First-principles data

revPBE predicts that hexagonal indium bismuthide (InBi) (P6₃/mmc) has a cell volume per atom of 32.4 Å^3/atom. In the lab, InBi (P4/nmm) shows a volume of 29.88 Å³/atom (diffraction).

DFT (LDA) gives w-boron nitride a cell volume per atom of 5.8 Å^3/atom. As measured, BN (F-43m) has a volume of 5.91 Å³/atom (diffraction).

DFT-PBEsol gives cubic rubidium aluminate (RbAlO₂) (Fd3̄m) ((111)-plane biaxial strain: +1.6%) a cell volume per atom of 16.9 Å^3/atom. When unstrained RbAlO2 (Fd-3m) is measured, the volume is 15.47 Å³/atom (diffraction).

WC predicts that rutile GeO2 (P42/mnm) has a cell volume per atom of 9.7 Å^3/atom. Experimentally, it has a volume of 9.22 Å³/atom (diffraction).

r2SCAN+rVV10 predicts that Cr2OTeI2 (Pmm2) has a magnetic moment per atom of 1.03 μ_B/atom.

DFT (LDA) predicts that ScGeSe2I (I-4m2) has a computed bandgap energy of 0.74 eV.

DFT-PBEsol predicts that orthorhombic MoW₅N₆ (Imm2) ((001)-plane biaxial strain: +1.5%) has a DOS within ~0.4 eV of EF of 0.526 states/eV per atom, an energy difference ΔE with respect to the unstrained lattice of 10.58 meV/atom and a mean in-plane stress (negative in compression) of 11.30 GPa.

DFT-PBEsol predicts that MoPb2 (P6422) (-2.25% uniaxial strain along [1-100], other dimensions held) has an average distance from each atom to its closest neighbor of 2.944 Å, a minimum first-shell coordination distance d_min of Pb of 2.941 Å and a longest center-to-vertex distance in the Pb coordination polyhedron of 3.764 Å.

SevenNet-l3i5 (machine-learned potential) predicts that monoclinic Al₂Ga₂Sr (C2/m) has a cell volume per atom of 22.1 Å^3/atom.

DFT (LDA) gives orthorhombic calcium stannate (CaSnO₃) (Amm2) a ρ of 5.318 g/cm^3, an average distance from each atom to its closest neighbor of 2.051 Å, a cell parameter a of 3.980 Å, a b-axis lattice constant of 5.618 Å, a lattice parameter c of 5.776 Å and a d_min(Sn–any atom) of 1.985 Å. Experimentally, CaSnO3 (perovskite type, Pnma) has a density of 5.572 g/cm³ (X-ray cell volume).

DFT-PBEsol gives monoclinic Ga₄PAs₂Sb (Pm) ((100)-plane biaxial strain: -1.5%) a longest center-to-vertex distance in the P coordination polyhedron of 2.434 Å and an out-of-plane strain ε⊥ for the (100) orientation of 0.752 %.

rev-vdW-DF2 gives Mo2SeTe3 (P-3m1) (P-3m1 order with 20% unlike pairs) (remark: doubtful) a harmonic average of the effective mass of holes over crystal directions of 1.545 m_e.

DFT (LDA) predicts that tetragonal Si₂C₃ (I4̄m2) (under uniaxial strain of +1.2% in the [001] direction) has a harmonic average of the effective mass of holes over crystal directions of 0.549 m_e, an energy difference ΔE with respect to the unstrained lattice of 1.857 meV/atom and a uniaxial stress (tension positive) of 5.456 GPa.

DFT-r2SCAN gives monoclinic Cd₃SSe₂ (Cm) (under uniaxial strain of -1% in the [001] direction) a CBM effective mass of 0.12 m_e.

DFT (LDA) predicts that tetragonal Ru₂MoTi (P4/mmm) (fixed TiTaRu₂ cell) has a DOS within ~0.2 eV of EF of 0.904 states/eV per atom and an average band velocity magnitude at EF of 3.294 10⁵ m/s.

MACE-MPA-0 (machine-learned potential) gives monoclinic VCrCN (Cm) (remark: not the ground state) a cell volume per atom of 8.6 Å^3/atom.

rVV10 predicts that orthorhombic GeS (Pnma) has an incompressibility of 31 GPa. Experimentally, it has a bulk modulus of 40.7 GPa (alpha-SnS type).

DFT-PBEsol gives monoclinic PbSi₃ (C2/m) (remark: doubtful) a DOS within ~0.2 eV of EF of 0.076 states/eV per atom.

DFT-r2SCAN gives bcc vanadium ((110) in-plane biaxial strain of +1.5%, no out-of-plane cell relaxation) a DOS within ~0.2 eV of EF of 1.717 states/eV per atom, an average band velocity magnitude at EF of 3.990 10⁵ m/s, an energy difference ΔE with respect to the unstrained lattice of 7.243 meV/atom and a mean in-plane stress (negative in compression) of 5.763 GPa.

GW (G0W0@PBE) gives rhombohedral germanium telluride a computed bandgap energy of 0.45 eV. Measurements on it find an optical gap of 0.8 eV (crystalline, approximate absorption edge, probably Burstein-shifted above the true gap).

PBE+D3(BJ) gives monoclinic Li₂H₂OSe (Pm) a CBM effective mass of 0.39 m_e.

DFT-PBE predicts that trigonal GaInN₂ (P3m1) (ordered, space group P3m1, 12% unlike pairs) (remark: doubtful: it includes the strain energy of another functional's geometry) has a total energy with respect to the P3m1 configuration with 25% unlike-atom pairs of -0.018 meV/atom.

DFT-PBEsol gives cubic FeCo (Pm3̄m) a magnetic moment per atom of 2.21 μ_B/atom. Experimentally, FeCo (Pm-3m) has a saturation moment per atom of 2.35 μB (CuZn type, 0 K, ordered state).

DFT (LDA) gives NbSn2 (Fddd) (+1% uniaxial strain along [010]) a longest center-to-vertex distance in the Nb coordination polyhedron of 2.928 Å and a mean lateral strain ε_lat of -0.313 %.